Simulation summary

Task: estimate the r2SCAN+rVV10 result for RbSrAs (space group Pnma).
Answer: density ρ 3.91 g/cm3 and cohesive energy 2.94 eV atom⁻¹

Task: estimate the r²SCAN result for Sr2GaSi3 (space group P3m1).
Answer: volume per atom 23.4 Å^3/atom

Task: estimate the r²SCAN result for MgNb₂S₄ (space group Pm, #6).
Answer: density ρ 4.44 g/cm3, energy relative to the most stable decomposition products 7 meV atom⁻¹ and cohesive energy 5.21 eV atom⁻¹

Q: What does r²SCAN give for sodium tetrahydroaluminate (space group Cmc2₁, #36)?
A: The formation energy from the elements is -0.19 eV atom⁻¹.
Measurements on NaAlH4 (I41/a) find a formation enthalpy of -115.5 kJ/mol, or -0.1995 eV/atom (298 K).

Q: What does a learned potential, quasi-harmonic to first order, on a structure that the potential relaxed and DFT didn't give for MoZn₉ (space group P3̄m1, #164)?
A: The average linear thermal expansion coefficient at room temperature (machine-learning potential) is 18.3 ppm/K, the mean Grüneisen constant at room temperature using a machine-learned force field is 1.98, the thermal pressure coefficient at room temperature from a machine-learning potential is 5.36 MPa/K, the MLIP-predicted coefficient of thermal expansion α_a at room temperature is 18.0 ppm/K, the linear thermal expansion coefficient along the b axis at room temperature from a machine-learned potential is 18.0 ppm/K and the thermal expansion coefficient along the c axis at room temperature from a machine-learned potential is 19.0 ppm/K.

Q: What does r²SCAN give for auricupride (Cu₃Au)?
A: The volume per atom is 13.0 Å^3/atom.
Measurements on it find a volume of 13.08 Å³/atom (diffraction).

Q: What does crystal optics for second-harmonic generation (r2SCAN+rVV10's bands, shifted to HSE06's gap) give for SrSiP₂ (space group I4̄2d, #122) (wavelength: 1550)?
A: The walk-off angle along the optimal phase-matching direction at 1550 nm is 4.6 deg, the optical birefringence at 1550 nm is 0.217 and the shortest phase-matching SHG output wavelength is 721 nm.

Q: What does r2SCAN+rVV10 give for Rb₂KGe₃Cl₉ (space group P2₁/m, #11)?
A: The magnetization M is 0.00 Bohr magnetons per atom.

Task: estimate the HSE result for Li2GeTeO6 (space group R3).
Answer: calculated band gap 3.86 eV
When Li2GeTeO6 (R3) is measured, the band gap is 4.65 eV (powder, diffuse reflectance).

Q: What does GGA-PBEsol give for Ni3In2Se2 (space group R-3m)?
A: The logarithmic average phonon frequency ω_log is 13.0 meV and the λ⟨ω²⟩ is 93 meV².

Task: estimate the HSE result for RbGa(SeO₄)₂ (space group P321, #150).
Answer: calculated band gap 4.80 eV

Q: What does r²SCAN give for Cd₃IBr₅ (space group Pmn2₁, #31)?
A: The magnetization M is 0.00 Bohr magnetons per atom.

Task: estimate the r²SCAN result for LiCu₃N (space group Pm3̄m, #221).
Answer: calculated band gap 0.00 eV

Task: estimate the HSE result for AsSeI (space group P2₁/c, #14).
Answer: calculated band gap 2.05 eV

Q: What does r²SCAN give for fluorite-type SrCl2 (space group Fm-3m)?
A: The density ρ is 3.08 g/cm3, the energy relative to the most stable decomposition products is -270 meV atom⁻¹ and the cohesive energy is 4.32 eV atom⁻¹.
In the lab, SrCl2 (Fm-3m) shows a density of 3.052 g/cm³ (fluorite, 300 K, X-ray density) and a cohesive energy of 4.23 eV per atom (heats of formation).

Task: estimate the r2SCAN+rVV10 result for Mn3Cl8 (space group P2).
Answer: density ρ 3.04 g/cm3, energy relative to the most stable decomposition products 37 meV atom⁻¹ and cohesive energy 3.35 eV atom⁻¹